First-principles data

ordered Ta₀.₅Nb₀.₅C [R-3m], neutral interstitial C, 28-atom cell / DFT-PBEsol / near-Fermi-level density of states (DOS, window half-width ≈ 0.4 eV) 0.326 states/eV per atom
In2Ga2AlP5 [Imm2], (010) surface, 6.0 Å film / TPSS (remark: doubtful: it includes the strain energy of another functional's geometry) / specific surface energy 0.73 J/m^2
ordered Sn₀.₃₇₅Si₀.₆₂₅ [R3m], under +1.6% of biaxial strain in the (0001) plane / DFT (LDA) / near-Fermi-level density of states (DOS, window half-width ≈ 0.4 eV) 0.070 states/eV per atom
CoFeMo₃CrB₄ [Pm] / DFT-PBE / V/N 10.0 Å³ per atom
sphalerite (ZnS) / PET-OMat-S (machine-learned potential) / Hill shear modulus 33.58 GPa / Young's modulus (Voigt–Reuss–Hill average) 86.75 GPa / C11 97.08 GPa / C12 55.68 GPa / C44 46.43 GPa / ν (Hill average) 0.292 [measured: shear modulus = 31.5 GPa (295 K, Voigt-Reuss-Hill average of measured elastic constants), Young's modulus = 74 GPa (polycrystal, standard CVD), C11 = 99.8 GPa (cubic (-43m), single crystal), C12 = 65.3 GPa (zincblende, 300 K), C44 = 45.1 GPa (cubic, single crystal, 302 K), Poisson's ratio = 0.31 (sphalerite)]
GaAu (001) surface [Pnma], 12.6 Å film / PET-MAD-S 1.6 (machine-learned potential) / specific surface energy 0.91 J/m^2
CdCl2 [R-3m], sheet, 1 layer / r2SCAN+D3(BJ) / valence band maximum below the vacuum level 8.36 eV
ordered PbS₀.₅Te₀.₅ [R-3m], substitutional Bi impurity at the Te site, 1 in 7 / DFT-PBEsol / substitution energy 1.66 eV
ZnWO4 [P2/c], (010) surface, 5.8 Å film / DFT-PBEsol / calculated direct band gap 3.370 eV
CoNiGeSi [P21], (100) surface, 4.6 Å film / DFT-PBE / work function Φ 4.69 eV
ordered Mg₀.₅Zn₀.₅O (010) surface [C2/m], 7.5 Å film / DFT-HSE06 / calculated electronic band gap 2.38 eV [measured: Mg0.5Zn0.5O (alloy, P63mc): band gap = 4.5 eV (film)]
Hf2Ta2TiSe10 [P3m1] / PBE+D3(BJ) / near-Fermi-level density of states (DOS, window half-width ≈ 0.4 eV) 0.350 states/eV per atom
CuZrSi₂ (100) surface [P4/nmm], 7.3 Å film / DFT-PBEsol / near-Fermi-level density of states (DOS, window half-width ≈ 0.2 eV) 0.574 states/eV per atom
ordered Sn₀.₂₅Si₀.₂₅Ge₀.₅ [P-4m2], substitutional Ga impurity at the Si site, 25% Ga / DFT-PBE / a-axis length 4.177 angstrom / lattice parameter c 5.959 angstrom / average distance from the impurity site to the 4 nearest atoms 2.494 angstrom / relative change in volume per atom 1.132 %
Cd₂Zr [Fd-3m], substitutional Au impurity at the Cd site, 1 in 16 / PET-OMat-S (machine-learned potential) / substitution energy -0.46 eV
IrO₂ (001) surface [P4₂/mnm], 6.3 Å film / DFT-PBE (remark: doubtful: it includes the strain energy of another functional's geometry) / specific surface energy 2.30 J/m^2
ordered GaSe₀.₅S₀.₅ [C2/m], atomically thin sheet, 1 layer / rev-vdW-DF2 / CBM effective mass 0.18 m_0
CoNi3Si8 [Pm-3m] / GFN1-xTB (tight binding) / incompressibility 109 GPa
CuSe2 [Pa-3] / DFT-PBE (remark: doubtful: it includes the strain energy of another functional's geometry) / enthalpy of formation 0.04 eV per atom [measured: CuSe2 (Pnnm): formation enthalpy = -43.1 kJ/mol, or -0.149 eV per atom (at 298 K, by calorimetry)]
AlGa₄InN₆ (010) surface [Cm], 9.8 Å film / CHGNet 0.3.0+D3(BJ) (machine-learned potential) / specific surface energy 1.35 J/m^2
VNbZnCdO₇ [P1] / AM05 / enthalpy of formation -2.06 eV per atom
Pb2SSe [R-3m] / MACE-MPA-0 (machine-learned potential) / V/N 28.7 Å³ per atom
Ti₂CN [P-3m1], neutral Ti monovacancy (next to 3 C and 3 N), 48-atom cell / DFT (LDA) / near-Fermi-level density of states (DOS, window half-width ≈ 0.4 eV) 0.296 states/eV per atom
AlBeB [F-43m] / DFT-PBEsol / near-Fermi-level density of states (DOS, window half-width ≈ 0.2 eV) 0.037 states/eV per atom
AlGaInN₃ (11-20) surface [P3m1], 8.1 Å film / HSE06@PBE / valence band maximum below the vacuum level 6.11 eV
W4Mo3 [I4/mmm], (001) surface, 11.0 Å film / EAM (force field) / specific surface energy 3.21 J/m^2
ordered In₀.₅Ga₀.₂₅Al₀.₂₅As [Pmm2] / DFT-PBEsol / maximum phonon frequency at Γ (simulation cell) 337.6 cm-1
Ti2HfCN2 [P-3m1] / SevenNet-l3i5 (machine-learned potential) (remark: without LO-TO splitting) / highest-frequency Γ mode without LO–TO splitting 525 cm-1
MoSiC₂ [R3m], substitutional Ga impurity at the Si site, 1 in 7 / DFT-r2SCAN (remark: doubtful: the average over energy may be far from the value at the Fermi level itself, and can even change the other way) / near-Fermi-level density of states (DOS, window half-width ≈ 0.4 eV) 0.376 states/eV per atom
LuRbOS [R3m] / DFT-PBE / incompressibility 58 GPa
HfGeSi₄N₈ [P1] / DFT-PBEsol / density ρ 5.314 g/cm3 / ⟨dNN⟩ 1.760 angstrom / a-axis length 5.754 angstrom / b 5.785 angstrom / lattice parameter c 5.793 angstrom / mean separation ⟨d⟩ between germanium and its 4 closest neighbors 1.855 angstrom
ordered Sc₀.₆Al₀.₂In₀.₂N [Cm] / DFT (LDA) / reciprocal of the direction-averaged inverse hole effective mass 0.592 m_0